When YSb (Fm-3m) is measured, the formation enthalpy is -249.3 kJ/mol (powder, high-temperature direct synthesis calorimetry). Within PBE, rock-salt YSb (Fm-3m) (no spin) is found to have an enthalpy of formation of -1.2 eV per atom.
Within PBE, Na<sub>2</sub>CdZnSb<sub>2</sub> (Pmc2<sub>1</sub>) is found to have an enthalpy of formation of -0.3 eV per atom.
KMnO2 (Pmmn) was studied in r2SCAN+rVV10, where its enthalpy of formation equals -2.0 eV per atom.
Within r2SCAN+D3, Gd4TeSeS4 (P2/m, monoclinic) is found to have an enthalpy of formation of -2.2 eV per atom.
La<sub>4</sub>O<sub>5</sub>Se<sub>2</sub> (C2/m) was studied in r2SCAN+rVV10, where its enthalpy of formation equals -3.1 eV per atom.
When KTaO3 (perovskite, Pm-3m) is measured, the formation enthalpy is -1408 kJ/mol, or -2.919 eV/atom (powder, calorimetry). pyrochlore KTaO<sub>3</sub> was studied in HSE06, where its enthalpy of formation equals -2.7 eV per atom.
Within PBE, CaSb<sub>2</sub>O<sub>6</sub> (P4<sub>2</sub>/mnm) is found to have an enthalpy of formation of -1.7 eV per atom.
Within PBEsol, Rb<sub>2</sub>Zn<sub>3</sub>Ga<sub>3</sub>As<sub>6</sub> (R32) is found to have an enthalpy of formation of -0.3 eV per atom.
CdFeInS<sub>4</sub> (P3m1) was studied in r²SCAN, where its enthalpy of formation equals -0.6 eV per atom.
NpVB<sub>4</sub> (Cmmm) was studied in r²SCAN, where its enthalpy of formation equals -0.7 eV per atom.
Ge(TeO<sub>3</sub>)<sub>2</sub> (P-3) was studied in PBE, where its enthalpy of formation equals -1.1 eV per atom.
Rb<sub>2</sub>Se<sub>3</sub> (Cmc2<sub>1</sub>) was studied in PBE, where its enthalpy of formation equals -0.8 eV per atom.
Mn2Rh5CuSb2 (R3m) was studied in r²SCAN, where its enthalpy of formation equals -0.4 eV per atom.
Measurements on CsN3 (I4/mcm) find a formation enthalpy of -9.92 kJ/mol. Within r2SCAN+rVV10, CsN<sub>3</sub> (C2/m) is found to have an enthalpy of formation of -0.2 eV per atom.
Within r²SCAN, Li<sub>2</sub>NbH<sub>7</sub> (P2<sub>1</sub>/m) is found to have an enthalpy of formation of -0.3 eV per atom.
NbMn<sub>3</sub>B<sub>4</sub> (Pm) was studied in r²SCAN, where its enthalpy of formation equals -0.5 eV per atom.
Within r²SCAN, CoPtO4 (P2/m) is found to have an enthalpy of formation of -0.8 eV per atom.
Within r2SCAN+rVV10, CsRbS (P4/nmm) is found to have an enthalpy of formation of -1.2 eV per atom.
Within r2SCAN+U, Ca3Co5O10 (C2/m) is found to have an enthalpy of formation of -1.9 eV per atom.
RhN (Fm-3m) was studied in r²SCAN, where its enthalpy of formation equals 0.8 eV per atom.
Within PBE, Cs3RbPdI2 (R-3m) is found to have an enthalpy of formation of -0.8 eV per atom.
Within r2SCAN+U, TiWO<sub>4</sub> (I4<sub>1</sub>md) is found to have an enthalpy of formation of -2.6 eV per atom.
Within r²SCAN, AgFe(CO<sub>3</sub>)<sub>2</sub> (R-3) is found to have an enthalpy of formation of -1.3 eV per atom.
Cs<sub>2</sub>TlSrBr<sub>5</sub> (P2<sub>1</sub>/m) was studied in r2SCAN+rVV10, where its enthalpy of formation equals -1.9 eV per atom.